According to HISS, tetragonal O1 S1 Th1 (P4/nmm) (r2SCAN-optimized structure) has a calculated E_gap of 2.52 eV. In the lab, it shows a band gap of 2.22 eV (single crystal, single-crystal optical absorption).
At the revPBE level, monoclinic Ba2 O15 P5 Rb1 (Pc) shows a calculated E_gap of 5.23 eV.
At the HSEsol level, YAP (YAlO3) shows a calculated E_gap of 7.42 eV.
According to MS2, Tl2S (R3) has a calculated E_gap of 0.99 eV. Measurements on Tl2S (R3) find a band gap of 1.12 eV (anti-CdI2-type superstructure, optical absorption).
According to G0W0@HSE06 with spin-orbit coupling, MnI2 (P-3m1) (on the r2SCAN+U+rVV10 structure) has a calculated E_gap of 4.16 eV. Experimentally, MnI2 (P-3m1) has a band gap of 4.4 eV (film, 1 layer, scanning tunnelling microscopy and spectroscopy).
At the optB88-vdW level, alunite (KAl3(SO4)2(OH)6) shows a calculated E_gap of 5.65 eV.
According to DFT-HSE06, monoclinic B1 Li1 O3 Sr1 (P21/c) (r2SCAN-optimized structure) has a calculated E_gap of 6.23 eV. Measurements on B1 Li1 O3 Sr1 (P21/c) find an optical gap of 5.81 eV (powder, sol-gel phosphor host, Gd-doped samples studied, diffuse reflectance).
According to HSE06+D3, CaMgSiO4 olivine has a calculated E_gap of 6.70 eV.
According to revPBE+D3, CaZnOS (P63mc) has a calculated E_gap of 3.00 eV. As measured, CaZnOS (P63mc) has a band gap of 4.27 eV (powder, diffuse reflectance).
At the RPBE level, orthorhombic Ga2 Ge1 Na2 S6 (Fdd2) shows a calculated E_gap of 2.58 eV. In experiments on Ga2 Ge1 Na2 S6 (Fdd2), the band gap is 3.1 eV (orthorhombic).
At the r²SCAN+D4 level, mixed-valence perovskite CsAuBr3 shows a calculated E_gap of 0.57 eV. In the lab, it shows a band gap of 1.6 eV (optical measurement).
According to DFT-HSE06, gamma-AgI has a calculated E_gap of 2.51 eV. In experiments on it, the band gap is 2.8 eV (zincblende).
According to CAM-B3LYP, jalpaite Ag3CuS2 (r2SCAN-optimized structure) has a calculated E_gap of 3.52 eV. As measured, it has an optical gap of 1.05 eV (at room temperature, by diffuse reflectance, on a powder).
At the DFT-HSE06 level, monoclinic Cd1 Ge2 Na2 S6 (Cc) shows a calculated E_gap of 3.48 eV.
At the rev-vdW-DF2 level, orthorhombic Cs1 Dy1 Te3 Zn1 (Cmcm) (remark: 4f levels left out) shows a calculated E_gap of 1.28 eV. Experiment gives it a band gap of 2.12 eV (approximate value).
At the B3LYP level, α-BeSO4 shows a calculated E_gap of 9.17 eV.